PBEsol predicts that 2-MnP4 has an a of 5.060 angstrom, a b of 5.769 angstrom, a cell length c of 5.809 angstrom, a unit cell angle ∠(b, c) of 107.40 deg, a ∠(a, c) of 115.88 deg and a γ of 93.88 deg. In the lab, MnP4 (P-1) shows a = 5.861, b = 5.104, c = 5.836 Å (diffraction, on the paper's own axes).
RPBE predicts that O'3-NaNiO2 in C2/m has an a of 5.601 angstrom, a b of 2.878 angstrom, a cell length c of 5.730 angstrom and a ∠(a, c) of 111.80 deg. As measured, it has a = 5.319, b = 2.845, c = 5.583 Å (Rietveld refinement of powder X-ray and neutron diffraction, on the paper's own axes).